Q: What does DFT-PBE give for Sn2Cu2CeLa (P-3m1)?
A: The length of lattice vector a is 4.585 Å, the c-axis lattice parameter is 8.034 Å, the density is 7.305 g/cc, the mean nearest-neighbour (NN) spacing is 2.866 Å, the smallest first-neighbour distance of lanthanum is 3.376 Å and the longest La–X distance (X = first-shell neighbor) is 3.423 Å.

As measured, CuLaOSe (P4/nmm) has a hole mass of 1.6 m_e (film, 1.7e+21 carriers per cm³, Mg-doped, degenerate, Drude analysis with Hall data, free-carrier absorption).
Task: estimate the AM05 result for CuLaOSe (P4/nmm).
Answer: mh* (harmonic average over directions) 0.566 m_e

Q: What does PET-MAD-S 1.6 (machine-learned potential) give for HfWO4 (Pc)?
A: The shear modulus (VRH average) is 90.78 GPa, the E_VRH is 240.2 GPa, the Poisson's ratio (Hill) is 0.323, the polycrystalline longitudinal elastic wave velocity vl is 5.673 km/s, the transverse wave speed cT in a polycrystalline solid is 2.902 km/s and the ΘD (elastic) is 435.9 K.

Task: estimate the PBE+D3 result for Ba2HgGa2O6 (R-3m) (remark: doubtful: it includes the strain energy of another functional's geometry).
Answer: formation enthalpy -1.73 eV per atom

Q: What does DFT-PBE give for NbTa2Ti3C6 (P3m1)?
A: The near-Fermi-level density of states (DOS, window half-width ≈ 0.4 eV) is 0.289 states/eV per atom.

Task: estimate the PBE+U result for TiSiO4 (F-43m).
Answer: Poisson's ratio (Hill) 0.393, polycrystalline longitudinal elastic wave velocity vl 8.756 km/s, transverse wave speed cT in a polycrystalline solid 3.675 km/s and ΘD (elastic) 445.8 K

Task: estimate the PET-OMat-S (machine-learned potential) result for SnCu2Ag (F-43m).
Answer: elastic stiffness c11 81.90 GPa, elastic stiffness c12 100.6 GPa and elastic stiffness c44 22.17 GPa

Task: estimate the SevenNet-l3i5 (machine-learned potential) result for ZnCd5Se6 (P-3m1).
Answer: volume 23.0 Å³ per atom

Task: estimate the PET-OMAD-S (machine-learned potential) result for HgZr2N2 (P4mm).
Answer: formation enthalpy -0.91 eV per atom

Task: estimate the DFT-PBE result for SnMg3 (Pm-3m).
Answer: compression modulus 45 GPa

Task: estimate the HSE06@PBE result for a two-dimensional structure of W3S5Se (ε = +2.25% along the shortest lattice translation, zero transverse strain).
Answer: computed smallest valence-to-conduction band gap at the same k-point 2.175 eV

Task: estimate the DFT-PBE result for SiGe (P3m1).
Answer: volume 22.1 Å³ per atom

In the lab, unstrained MnS (α, Fm-3m) shows an ordered moment of 5 μB (for Mn, low temperature, neutron diffraction).
Task: estimate the DFT-PBE result for MnS (R-3m) (ε_biax = -0.75% in the (0001) plane).
Answer: largest normal-mode wavenumber at the simulation cell's Brillouin-zone center 285.7 cm^-1, max. atomic spin moment ms 4.133 Bohr magnetons, elastic strain energy 0.935 meV/atom and average in-plane stress (σxx + σyy)/2 (tensile > 0) -1.059 GPa

Task: estimate the optB88-vdW result for Ni2FeBe (P4/mmm).
Answer: computed band gap 0.00 eV

When Sb (rhombohedral, R-3m) is measured, the bulk modulus is 38.2 GPa.
Q: What does AM05 give for simple cubic Sb?
A: The compression modulus is 63 GPa.

Q: What does DFT-PBEsol give for ZnCdMgO3 (P3m1) (remark: without LO-TO splitting)?
A: The highest phonon wavenumber at q = 0 (without LO–TO splitting) is 589 cm^-1.

Task: estimate the EAM (force field) result for TaWCo6 (P4/mmm) (-3.6% uniaxial strain along [110]).
Answer: elastic strain energy 7.378 meV/atom and uniaxial stress σ (positive in tension) -6.213 GPa

Q: What does DFT-PBEsol give for Al6P5As (P3m1) (ε_biax = +2% in the (0001) plane) (remark: without LO-TO splitting)?
A: The highest phonon wavenumber at q = 0 (without LO–TO splitting) is 462 cm^-1.

Task: estimate the GLLB-SC result for BaCaTi2O6 (P4/mmm) (+3% biaxial strain in the (110) plane).
Answer: mh* (harmonic average over directions) 1.490 m_e

As measured, BaSi2 (P6/mmm) at ambient pressure has a volume of 26.87 Å³/atom (diffraction).
Q: What does DFT-PBE give for BaSi2 (P6/mmm) (external pressure of 1 GPa)?
A: The volume is 24.9 Å³ per atom.

Task: estimate the RPBE result for scheelite-type ReNaO4 (using the AgReO4 cell parameters).
Answer: average electron effective mass 3.60 m_e

Task: estimate the DFT-PBE result for WV3O8 (Cmmm).
Answer: volume 10.5 Å³ per atom

Experimentally, CdS (F-43m) has a highest zone-centre phonon of 246 cm⁻¹ (film, 4.1 nm, 100 K, in situ resonant Raman).
Q: What does DFT-PBEsol give for hexagonal CdS (ε_biax = -1% in the (10-10) plane) (remark: without LO-TO splitting)?
A: The highest phonon wavenumber at q = 0 (without LO–TO splitting) is 300 cm^-1.

Task: estimate the DFT-PBE result for RuCoSnAl (P4mm) (-1% biaxial strain in the (001) plane).
Answer: εzz (z normal to the (001) plane) 0.797 %